DFT results

AgRhMg4 (space group P4/mmm, tetragonal), at 4.5 GPa | HSE06 (remark: without LO-TO splitting) | highest Γ-point phonon frequency 361 cm-1
ordered Ba0.8Sr0.2Te (space group R-3m, rhombohedral) | SevenNet-0 (machine-learned potential) (remark: without LO-TO splitting) | highest Γ-point phonon frequency 103 cm-1
La2Ru3Pt (space group R-3m), on the lattice of La2Ru3Co | SevenNet-l3i5 (machine-learned potential) (remark: without LO-TO splitting) | highest Γ-point phonon frequency 215 cm-1
cubic HfO2 (space group Fm-3m) | GAM (remark: without LO-TO splitting) | highest Γ-point phonon frequency 566 cm-1 [experimental value: HfO2 (P21/c): highest zone-centre phonon = 773 cm⁻¹ (Raman scattering)]
Hf4Au4InGa3 (space group P-43m), at 3 GPa | r2SCAN (remark: without LO-TO splitting) | highest Γ-point phonon frequency 201 cm-1
ZnAuPtSr (space group R3m, rhombohedral) | r2SCAN (remark: without LO-TO splitting) | highest Γ-point phonon frequency 192 cm-1
Al4RuZr5 (space group P4/mmm, tetragonal) | PBEsol (remark: without LO-TO splitting) | highest Γ-point phonon frequency 290 cm-1
ordered AlP0.25As0.5Sb0.25 (space group R3m, rhombohedral) | r2SCAN (remark: without LO-TO splitting) | highest Γ-point phonon frequency 433 cm-1
GaSeF (space group R3m, rhombohedral), at 6 GPa | HSE06+D3 (remark: without LO-TO splitting) | highest Γ-point phonon frequency 632 cm-1
Pt2SnSe6 (space group C2/m, monoclinic) | r2SCAN+rVV10 (remark: without LO-TO splitting) | highest Γ-point phonon frequency 238 cm-1
ceria (CeO2) (space group Fm-3m, cubic), -4.5% biaxial strain in the (110) plane | PBEsol (remark: without LO-TO splitting) | highest Γ-point phonon frequency 515 cm-1 [experimental value: unstrained CeO2 (fluorite, Fm-3m): highest zone-centre phonon = 465 cm⁻¹]
A15 PtV3 (space group Pm-3n, cubic), +1.5% uniaxial strain along [110] | PBEsol (remark: without LO-TO splitting) | highest Γ-point phonon frequency 292 cm-1